First-principles data

formula, symmetry, system, method, computed band gap [eV], experiment
Sc3Al2N5, R-3m, +2.4% biaxial strain in the (0001) plane, DFT-PBEsol, 0.4, -
rubidium iodide, Fm-3m, on the lattice of KI, HSE06@PBE, 5.0, "unstrained RbI (rocksalt, Fm-3m): band gap 6.1 eV"
Cd₃PAs, Pmm2, -, DFT-PBE, 0.0, -
Sr2GeCrO6, P-3m1, -, HSE03, 0.0, -
Cu₂InAlSe₄ (copper indium aluminum selenide), P-3m1, -, hybrid DFT (HSE06), 1.6, -
HfCrCN, R3m, on the lattice of HfWCN, vdW-DF-cx, 0.0, -
Mo₂Se₃Te, Imm2, +1.5% biaxial strain in the (010) plane, rev-vdW-DF2, 0.6, "Mo2Se3Te (alloy, P63/mmc): optical gap 1.42 eV (1 layer, photoluminescence peak)"
MnSnNP, P3m1, -, SCAN, 0.0, -